Computed values

- half-Heusler PtSbYb: r2SCAN meta-GGA volume 24 A^3/atom
- Bi2Cl8Hg3S2 (C2/m): r²SCAN+rVV10 theoretical minimum direct band gap 3.46 eV, bandgap calculated with spin–orbit coupling (SOC) 2.78 eV [lab value: band gap 3.26 eV (optical measurement), optical gap 3.26 eV (at an unstated temperature, by optical measurement)]
- MgSc2O4 (magnesium scandium oxide) (Fd-3m), at 600 K: r2SCAN meta-GGA 50% thermal conductivity accumulation frequency 84 1/cm, 90% thermal conductivity accumulation frequency 253 1/cm
- AgCuF2Se2Sr2 (P-4m2): r²SCAN + spin-orbit coupling undoped thermopower S at 900 K with relaxation time inversely proportional to the DOS -818 uV/K
- B3C2Nb4 (Cmcm): r2SCAN meta-GGA average phonon frequency of the Nb atoms 216 1/cm, average phonon frequency of the B atoms 598 1/cm, average phonon frequency of the C atoms 584 1/cm
- LiO4PRb2 (Cmc2_1), p-type conduction: HSE06 + spin-orbit coupling (remark: The holes are so heavy that they may hop rather than move in bands, which the calculation assumes) Seebeck coefficient at room temperature and a carrier concentration of 1e+18 cm⁻³ 751 uV/K, Seebeck coefficient at room temperature and a carrier concentration of 1e+19 cm⁻³ 553 uV/K, Seebeck coefficient at room temperature and a carrier concentration of 1e+20 cm⁻³ 355 uV/K, Seebeck coefficient at room temperature and a carrier concentration of 1e+21 cm⁻³ 161 uV/K
- BMgO3Rb (P2_13), electrons in the conduction band: HSE06 + spin-orbit coupling Seebeck coefficient at room temperature and a carrier concentration of 1e+18 cm⁻³ -405 uV/K, Seebeck coefficient at room temperature and a carrier concentration of 1e+19 cm⁻³ -214 uV/K, Seebeck coefficient at room temperature and a carrier concentration of 1e+20 cm⁻³ -68 uV/K
- SrCaAgBi (F-43m), electrons: r²SCAN + spin-orbit coupling (remark: The undoped crystal's own electrons and holes change the coefficient by 10 μV/K or more up to 10¹⁹ per cm³ at 300 K, up to 10²⁰ at 600 K and up to 10²⁰ at 900 K, and the second set's often at heavier doping and lower temperature too. Those values hang on the gap, and on giving electrons and holes the same relaxation time. r2SCAN usually makes a gap too narrow. HSE06 gives these bands a gap of 0.05 eV) Seebeck coefficient at room temperature and a carrier concentration of 1e+18 cm⁻³ -74 uV/K, Seebeck coefficient at room temperature and a carrier concentration of 1e+19 cm⁻³ -160 uV/K, Seebeck coefficient at room temperature and a carrier concentration of 1e+20 cm⁻³ -166 uV/K, Seebeck coefficient at room temperature and a carrier concentration of 1e+21 cm⁻³ -59 uV/K
- RbV3O8 (rubidium vanadium oxide) (P2_1/m), p-type conduction: r²SCAN + spin-orbit coupling (remark: The holes are so heavy that they may hop rather than move in bands, which the calculation assumes) max. power factor/τ (T = 300 K) 9.4 ×10¹⁰ W/(m K² s), max. power factor/τ (T = 600 K) 12 ×10¹⁰ W/(m K² s), max. power factor/τ (T = 900 K) 14 ×10¹⁰ W/(m K² s)
- As4Cd2Ge (Pnma), electrons in the conduction band: HSE06 + spin-orbit coupling Seebeck coefficient at room temperature and a carrier concentration of 1e+18 cm⁻³ -327 uV/K, Seebeck coefficient at room temperature and a carrier concentration of 1e+19 cm⁻³ -154 uV/K, Seebeck coefficient at room temperature and a carrier concentration of 1e+20 cm⁻³ -87 uV/K, Seebeck coefficient at room temperature and a carrier concentration of 1e+21 cm⁻³ -16 uV/K
- FInO3Se (P2_1/m): r2SCAN meta-GGA electron Fröhlich coupling constant 2.61, stabilisation energy of the electron polaron 137 meV, electron polaron mass 1.1 m0, Fröhlich electron-phonon coupling parameter for holes 4.72, hole polaron stabilization energy 259 meV, mean energy of the longitudinal polar phonons 51 meV
- NaTlNiF6 (P-31c): r²SCAN+U average on-site harmonic force constant for sodium 49 N/m, average on-site harmonic force constant for thallium 296 N/m, average on-site harmonic force constant for nickel 243 N/m, average on-site harmonic force constant for fluorine 104 N/m
- RbCuHfSe2S (Cmcm), at 300 K: r2SCAN meta-GGA cubic anharmonicity of the forces at classical thermal amplitudes as a percentage of the harmonic term 21, percentage share of four-phonon interactions in the scattering of heat-conducting phonons 14, percentage of κ_lat carried by phonon coherences 8
- ScGa3N4 (Cm): r2SCAN meta-GGA strongest IR peak position 490 1/cm, IIR of the strongest band 2383 km/mol, total integrated IR intensity 8222 km/mol, highest polar LO phonon frequency 739 1/cm
- orthorhombic silver tantalate, p-type conduction: HSE06 + spin-orbit coupling Seebeck coefficient at 600 K and a carrier concentration of 1e+18 cm⁻³ 839 uV/K, Seebeck coefficient at 600 K and a carrier concentration of 1e+19 cm⁻³ 640 uV/K, Seebeck coefficient at 600 K and a carrier concentration of 1e+20 cm⁻³ 444 uV/K, Seebeck coefficient at 600 K and a carrier concentration of 1e+21 cm⁻³ 255 uV/K
- SrY2O4 (Pnma): r2SCAN meta-GGA ε_inf 3.86, lattice contribution to the static dielectric constant 14.9, index of refraction 1.96, optical anisotropy Δn 0.048, optical reflectivity at photon energies below Eg 0.106, electronic part of the polarisability (αel) 11.9 Å³ per formula unit
- YScV2O8 (yttrium scandium vanadium oxide) (I-4m2): r2SCAN meta-GGA largest longitudinal piezoelectric stress constant 0.17 C/m², maximum d33 over all directions 0.9 pC/N, maximum shear piezoelectric charge constant 4.5 pC/N, hydrostatic piezoelectric strain coefficient (magnitude) 0.0 pC/N, effective g33 along the optimum direction 6.7 mV m/N, (k_t²)_max 0.1 %
- Ba2ZnO3 (barium zinc oxide) (C2/c): r2SCAN meta-GGA root mean square displacement (RMSD) of O along the crystallographic a axis at 298 K 0.116 angstrom, b-axis RMS displacement of O at 298 K 0.103 angstrom, rms displacement of O along c at 298 K 0.096 angstrom
- Dy2O2S (dysprosium oxysulfide) (P-3m1), p-type conduction: r²SCAN + spin-orbit coupling Seebeck coefficient at room temperature and a carrier concentration of 1e+18 cm⁻³ 562 uV/K, Seebeck coefficient at room temperature and a carrier concentration of 1e+19 cm⁻³ 366 uV/K, Seebeck coefficient at room temperature and a carrier concentration of 1e+20 cm⁻³ 190 uV/K, Seebeck coefficient at room temperature and a carrier concentration of 1e+21 cm⁻³ 66 uV/K
- As4Ba3P2Sr3 (P-62m), at 600 K: r²SCAN+rVV10 lattice contribution to the thermal conductivity along a within one grain of size 100 nm 1.1 W/(m·K), phonon thermal conductivity in the b direction inside one 100 nm grain 1.1 W/(m·K), c-axis lattice thermal conductivity of a single 100 nm grain 1.2 W/(m·K)
- InAl3P4 (indium aluminum phosphide) (P-43m), at 300 K: r2SCAN meta-GGA Λ_median of heat-carrying phonons 190 nm, median velocity of the phonons responsible for heat conduction 3.2 km s⁻¹, median phonon lifetime (heat-carrying modes) 63 ps
- CaTeO3 (calcium tellurite) (P2_1): HSE06 hybrid DFT ε_inf 3.14, index of refraction 1.77, optical anisotropy Δn 0.070, optical reflectivity at photon energies below Eg 0.077, electronic part of the polarisability (αel) 8.54 Å³ per formula unit
- RbMnO4 (Pnma): r2SCAN meta-GGA (remark: without LO-TO splitting) highest optical phonon frequency at Γ 1024 1/cm
- AgP2 (silver diphosphide) (P2_1/c): r2SCAN meta-GGA root mean square displacement (RMSD) of Ag along the crystallographic a axis at 298 K 0.113 angstrom, b-axis RMS displacement of Ag at 298 K 0.139 angstrom, rms displacement of Ag along c at 298 K 0.121 angstrom, root mean square displacement (RMSD) of P along the crystallographic a axis at 298 K 0.091 angstrom, b-axis RMS displacement of P at 298 K 0.088 angstrom, rms displacement of P along c at 298 K 0.085 angstrom